First-principles data

tetragonal NbW (P4/nmm, #129) by PBEsol+DMFT -> long-time d-shell moment in the paramagnet (maximum over sites) 0.083 μ_B, largest instantaneous d-shell magnetic moment 1.719 μ_B, mass enhancement m*/m 1.050
PbCd3Se3Te (Pmm2), Sb substituting for Te, 1 in 4 by hybrid DFT (HSE06) -> ΔE_sub 2.0 eV
Hf3S2SeTe3 (R3), sheet, 4 layers by rev-vdW-DF2 -> density of states within about 0.2 eV of the Fermi energy 0.200 states/eV per atom
monoclinic Ba2ThCu2S5 (C2/m, #12), neutral S-site vacancy (site 3 of 3), cell size N_atoms = 30 by r2SCAN+D3(BJ) -> calculated widest gap in the density of states around E_F 0.797 eV, calculated HOMO-LUMO gap 0.797 eV [observed: undoped Ba2ThCu2S5 (C2/m): band gap 1.86 eV (single crystal, single-crystal optical measurement)]
trigonal VCl3 (P-31m, #162) by PBEsol+SOC -> density of states within about 0.2 eV of the Fermi energy 1.029 states/eV per atom, maximum spin magnetic moment on a single atom 1.867 μ_B, magnitude of the largest atomic orbital magnetic moment 0.062 μ_B
Ta5Ru (Cmmm), (010) surface, 6.8 Å film by DFT (r2SCAN) -> workfunction 4.9 eV
tetragonal Y6Cu4AgAu (I4/mmm, #139) by PET-MAD-S 1.6 (machine-learned potential) -> compression modulus 72 GPa
tetragonal CaIrAl4Si2 (P4/mmm, #123), Pb dopant on a Si site, site fraction 1/8 by DFT (r2SCAN) -> cell length a 4.170 Å, cell length c 8.473 Å, average bond length at the dopant site (5 nearest neighbors) 2.745 Å, relative change in volume per atom 2.607 %